| crystal | space group | system | functional | remark | result | experiment |
|---|---|---|---|---|---|---|
| C | Fd-3m | - | AM05 | without LO-TO splitting | maximum zone-center phonon frequency (no LO-TO splitting) 1313 cm-1 | highest zone-centre phonon 1332 cm⁻¹ (diamond, single crystal, Raman) |
| Fe3Co2Al8 | I-43m | - | PBE | - | a 8.792 angstrom | - |
| β-tin silicon | I41/amd | -1.2% uniaxial strain along [110] | GFN1-xTB (tight binding) | - | lowest Γ-point phonon frequency excluding acoustic modes (imaginary reported as negative) 133.6 cm-1 | - |
| ScSbO3 | R3m | - | r2SCAN | - | atomic volume 15 Å^3/atom | - |
| CoAgGa2 | Amm2 | - | PBEsol | - | electronic DOS in a window of about ±0.2 eV centered on the Fermi energy 0.481 states/eV per atom; average vF 5.461 10⁵ m/s | - |
| ScGaO3 | P63/mmc | -1% biaxial strain in the (0001) plane | PBEsol | - | conduction-band effective mass 0.37 m₀ | - |
| titanium dioxide-II | - | -1% uniaxial strain along [001] | PBEsol | - | atomic volume 10 Å^3/atom | unstrained TiO2 (P42/mnm): volume 10.41 Å³/atom (diffraction) |
| ZrTi3NbN5 | I4mm | - | r2SCAN | - | atomic volume 10 Å^3/atom | - |
| LaAsTe | Pnma | +3.6% biaxial strain in the (001) plane | r2SCAN | - | maximum first-shell bond length around lanthanum 3.353 angstrom; out-of-plane strain normal to (001) -2.451 % | - |
| ScIrSi3 | I4mm | - | PBE | - | c33 242.8 GPa; c44 35.16 GPa; VRH Poisson's ratio 0.363; polycrystalline longitudinal elastic wave velocity vl 5.304 km s⁻¹; transverse wave speed cT in a polycrystalline solid 2.459 km s⁻¹; Debye temperature from elastic constants 324.3 K | - |
| RuNi2Si6 | I4/mmm | - | PBE | - | atomic volume 14 Å^3/atom | - |
| ordered Rb0.5K0.5Br0.5I0.5 | P4/mmm | - | revPBE+D3 | - | atomic volume 48 Å^3/atom | - |
| double perovskite Sc2MnNiO6 | - | - | r2SCAN | - | calculated gap between occupied and unoccupied bands at the sampled k-points (may overestimate the band gap, reported as 0 below 0.1 eV) 1.69 eV | - |
| MnFe2Pd3Ni6 | Pmm2 | +2.4% biaxial strain in the (001) plane | optB88-vdW | - | net spin moment 1.2 μB/atom | - |
| ordered Ca0.5Sr0.5GeO3 | P4/mmm | - | HSE03 | - | calculated direct band gap 2.452 eV | - |
| ZnHgAsBr | P3m1 | - | SevenNet-l3i5 (machine-learned potential) | - | atomic volume 29 Å^3/atom | - |
| BaZrPb6 | P4/mmm | - | PET-OMat-S (machine-learned potential) | - | c44 18.88 GPa | - |
| tungsten triselenide (WSe3) | Pm-3m | - | rev-vdW-DF2 | doubtful | average vF 5.496 10⁵ m/s; energy per atom referenced to the P-421m structure 233.4 meV/atom | - |
| ordered Hf0.5Zr0.5GeO4 | I-4m2 | -1.5% biaxial strain in the (001) plane | PBE | - | calculated direct band gap 4.284 eV | - |
| LiMgPt4 | P-6 | +2.4% biaxial strain in the (0001) plane | PBEsol | - | out-of-plane strain normal to (0001) -1.768 % | - |
| InCuO | Cmme | - | PBEsol+U | doubtful | electronic DOS in a window of about ±0.2 eV centered on the Fermi energy 0.049 states/eV per atom | - |
| Re6SiGeC2 | P4/mmm | - | PBEsol | - | mass density 15.61 g/cm³; nearest-neighbor distance averaged over all atoms 2.183 angstrom; a 4.038 angstrom; cell parameter along the c axis 8.103 angstrom; mean bond length between the Si site and its 12 nearest neighbours 2.822 angstrom | - |
| TaW4 | C2/m | +2.4% biaxial strain in the (001) plane | PET-OMat-S (machine-learned potential) | - | atomic volume 17 Å^3/atom | - |
| ordered Al0.5Ga0.5VSe4 | C2 | +1.5% biaxial strain in the (001) plane, other dimensions held | PBE0+D3(BJ)-ATM | - | calculated bandgap energy 1.6 eV | - |
| CaF2 | Fm-3m | -1% biaxial strain in the (001) plane | r2SCAN | doubtful: it includes the strain energy of another functional's geometry | strain-induced change in total energy 2.063 meV/atom | - |
| magnesium titanate (MgTiO3) | C2/m | - | MACE-MPA-0+D3(BJ) (machine-learned potential) | without LO-TO splitting | maximum zone-center phonon frequency (no LO-TO splitting) 847 cm-1 | MgTiO3 (R-3): highest zone-centre phonon 714 cm⁻¹ (powder, 293 K, Raman spectroscopy) |
| CdMnS2 | Cm | - | r2SCAN | - | conduction-band effective mass 0.23 m₀ | - |
| Fe8Co7Ni | P4/mmm | +0.5% biaxial strain in the (001) plane | PBE | - | net spin moment 2.2 μB/atom | - |
| SnAsGe2 | Pmm2 | - | MS2 | - | electronic DOS in a window of about ±0.2 eV centered on the Fermi energy 0.388 states/eV per atom; average vF 9.662 10⁵ m/s | - |
| ordered SnS0.5Se0.25Te0.25 | Pm | - | optB88-vdW | - | atomic volume 30 Å^3/atom | - |
| ordered In0.75Ga0.25Bi | Pmm2 | +1.2% biaxial strain in the (100) plane | PBEsol | - | calculated bandgap energy 0.0 eV | - |
| AlW3 | Fm-3m | - | EAM (force field) | - | atomic volume 17 Å^3/atom | - |